GaP by G0W0 with spin-orbit coupling => computed E_gap 2.39 eV; vs measured: band gap 2.26 eV (zinc blende, indirect)
Tl3AsO4 (Imm2) by DFT-HSE06 => computed E_gap 3.25 eV
Os₈Y₃B₆ (#69) by r²SCAN+rVV10 => computed E_gap 0.00 eV; vs measured: band gap 0 eV (a metal, no gap)
NaCl-type CuCl by r²SCAN+rVV10 => computed E_gap 0.95 eV; vs measured: CuCl (F-43m): band gap 3.5 eV (direct)
Rb2GeAs2 (Ibam) by DFT-PBE => computed E_gap 0.73 eV
Sc₂Y₃Ge₃ (#8) by DFT-r2SCAN => computed E_gap 0.00 eV
GaCdCuS₃ (#8) by DD-r²SCANH with spin-orbit coupling => computed E_gap 1.52 eV
ScSeCl (P3m1) by DFT-HSE06 => computed E_gap 3.00 eV
PdGe2Se4 (P2/m), start: r²SCAN by GW (G0W0@r²SCAN) => computed E_gap 1.41 eV
SnCdBi₂O₆ (#146) by DFT-HSE06 => computed E_gap 4.28 eV
AgLiTe (#129) by DFT-HSE06 => computed E_gap 1.42 eV
Mo₂ULi₂O₁₀ (#2) by DFT-r2SCAN => computed E_gap 2.81 eV
TiPbOF₄ (#5) by DFT-HSE06 => computed E_gap 5.19 eV
HfBa₂GeO₆ (#225) by DFT-HSE06 => computed E_gap 5.83 eV
SrI₂F (#129) by rev-vdW-DF2 => computed E_gap 0.00 eV
Ta2O3F4 (P4/m) by DFT-HSE06 => computed E_gap 4.90 eV
ThAg2Hg (Fm-3m) by DFT-PBEsol => computed E_gap 0.00 eV
RbGeCl₂F (#11) by DFT-HSE06 => computed E_gap 5.29 eV
Cu₃Li₂H (#164) by optB86b-vdW => computed E_gap 0.00 eV
NbLi₂SbO₆ (#2) by DFT-HSE06 => computed E_gap 4.97 eV
MnMgB₄ (#65) by DFT-r2SCAN => computed E_gap 0.00 eV
BeB₂C₂ (#60) by DFT-r2SCAN => computed E_gap 1.51 eV
SnRbF₃ (#160) by DFT-HSE06 => computed E_gap 5.39 eV
Cs3AuGe4 (Pmmn) by DFT-HSE06 => computed E_gap 1.34 eV